Calculated properties

Q: What does LAK give for monoclinic Rb3Nb2AsSe11 (Cc)?
A: The calculated electronic band gap is 1.66 eV.

Q: What does CAM-B3LYP give for orthorhombic RbCuZrS3 (Cmcm) (based on the r2SCAN crystal structure)?
A: The calculated electronic band gap is 4.17 eV.
As measured, it has a band gap of 1.44 eV (diffuse reflectance).

Task: estimate the vdW-DF3-opt2 result for Gd(NO3)(OH)2 (P21).
Answer: calculated electronic band gap 3.35 eV

Task: estimate the HSE06 result for orthorhombic TmFeO3 (Pnma) (remark: 4f levels left out).
Answer: calculated electronic band gap 3.67 eV

Task: estimate the rVV10 result for orthorhombic Ba2SmInSe5 (Cmc2_1) (remark: 4f levels left out).
Answer: calculated electronic band gap 0.84 eV

Task: estimate the r2SCANh result for CsAg5Te3 (P42/mnm).
Answer: calculated electronic band gap 0.75 eV

Q: What does HSEsol give for cubic Tl3VS4 (I-43m)?
A: The calculated electronic band gap is 2.78 eV.
As measured, Tl3VS4 (I-43m) has a band gap of 1.8 eV.

Task: estimate the HLE17 result for Sr2PbO4-type Cd2SnO4 (based on the r2SCAN crystal structure).
Answer: calculated electronic band gap 1.55 eV

Task: estimate the CAM-B3LYP result for Ba2HgS5 (Pnma) (on the r2SCAN+rVV10 structure).
Answer: calculated electronic band gap 5.57 eV

Q: What does r2SCANh give for rock-salt KBr (Fm-3m) (on the r2SCAN+rVV10 structure)?
A: The calculated electronic band gap is 5.78 eV.
When it is measured, the band gap is 7.4 eV (rock salt, mostly low-temperature values).

Task: estimate the r2SCAN result for monoclinic Cu2GeS3.
Answer: calculated electronic band gap 0.41 eV
Measurements on it find a band gap of 1.65 eV (powder, 295 K, quantum-efficiency edge).

Q: What does G₀W₀@PBE give for Bi12SiO20 (I23) (on the r2SCAN structure)?
A: The calculated electronic band gap is 3.62 eV.
As measured, it has a band gap of 3.2 eV (single crystal).

Q: What does HSE06 give for β-Ga2Se3 (based on the r2SCAN crystal structure)?
A: The calculated electronic band gap is 2.08 eV.
In the lab, it shows a band gap of 2.04 eV (β, 77 K, indirect, electroabsorption).

Task: estimate the B3LYP result for Te-I (after r2SCAN+rVV10 structural relaxation).
Answer: calculated electronic band gap 0.99 eV
Measurements on it find a band gap of 0.33 eV.

Q: What does r2SCAN-L give for cotunnite (PbCl2)?
A: The calculated electronic band gap is 4.12 eV.
Experiment gives it a band gap of 4.88 eV (orthorhombic, 298 K).

Task: estimate the HSE06, corrected for spin-orbit coupling result for BeI2 (I41/acd) (remark: it relaxed far from the starting structure).
Answer: calculated electronic band gap 4.91 eV